First-principles data

PBE predicts that B4 MgS has a theoretical band gap of 3.4 eV. PBEsol predicts that a sheet of GeSe (+0.8% biaxial strain in its plane) has an average electron effective mass of 0.21 mₑ. AM05 gives MnCoAsBr (P3m1, no. 156) (at a pressure of 4 GPa) a magnetic moment per atom of 0.6 μB per atom. rigid-ion Morse (force field) gives Ba2SrTi3O9 (barium strontium titanium oxide) (Pm, no. 6) (+1.2% (001) biaxial strain) (remark: doubtful) a strain-induced change in total energy of 2.374 meV atom⁻¹ and an average in-plane normal stress (+ tensile, − compressive) of 2.507 GPa. MACE-MPA-0 (machine-learned potential) gives NdSe (neodymium selenide) (Fm-3m, no. 225) (keeping the NdTe lattice) a longitudinal wave velocity of the polycrystalline aggregate of 2.921 km s⁻¹, a polycrystalline shear wave velocity of 1.655 km s⁻¹ and a Debye temperature derived from elastic moduli of 172.3 K. PBE+SOC predicts that Ru3SiGe4 (P3m1) (-2.25% biaxial strain in the (0001) plane) has an electronic density of states near the Fermi level (within about 0.2 eV) of 0.719 states/eV per atom. SevenNet-l3i5 (machine-learned potential) predicts that SrCaSn2O6 (P4/mmm) has an enthalpy of formation of -2.1 eV per atom. MACE-MPA-0 (machine-learned potential) predicts that zinc-blende GaAs (F-43m) (+1% uniaxial strain along [111]) has a strain-induced change in total energy of 0.811 meV atom⁻¹ and a uniaxial stress (tension positive) of 1.096 GPa. PBEsol predicts that Zn7SSe6 (Imm2) (-1.2% uniaxial strain along [100]) has a strain-induced change in total energy of 0.840 meV atom⁻¹ and a uniaxial stress (tension positive) of -0.966 GPa. MACE-MPA-0 (machine-learned potential) predicts that Sm-type Li has a V/N of 20 Å³/atom. Experiment gives Li (R-3m) a volume of 21.06 Å³/atom (20 K, diffraction). PBEsol gives YGaAl2O6 (yttrium gallium aluminum oxide) (R32, no. 155) an enthalpy of formation of -2.9 eV per atom. HSE06@PBE predicts that a two-dimensional structure of Sb2Te3 has an electron affinity (EA) of 4.0 eV. LDA gives a two-dimensional structure of ordered In0.5Ga0.5Se (+1.5% in-plane biaxial strain) a theoretical E_g^dir of 1.219 eV. PW91 predicts that half-Heusler LuPtBi has an electronic density of states near the Fermi level (within about 0.2 eV) of 0.082 states/eV per atom. PBEsol predicts that YMnAl intermetallic (P4/nmm, no. 129) has a theoretical density of 4.794 g/cc, an average nearest-neighbor distance ⟨d_NN⟩ of 2.668 Å, a unit-cell edge length a of 4.187 Å, a c-axis lattice parameter of 6.749 Å and an average of the 4 shortest interatomic distances from the Al site of 2.503 Å. PBE predicts that La3BiO4Cl4 (I4mm, no. 107) has an enthalpy of formation of -2.7 eV per atom.